Task: estimate the PBEsol result for palladium tetrafluoride (Fdd2, orthorhombic).
Answer: lattice parameter along the a axis 9.211 Å, lattice parameter b 9.313 Å, unit-cell edge length c 5.949 Å, crystallographic density Dx 4.749 g/cc, mean nearest-neighbour distance 1.886 Å and shortest interatomic contact 1.844 Å
In experiments on PdF4 (Fdd2), a = 9.24 Å (296 K, X-ray powder diffraction, on the paper's own axes).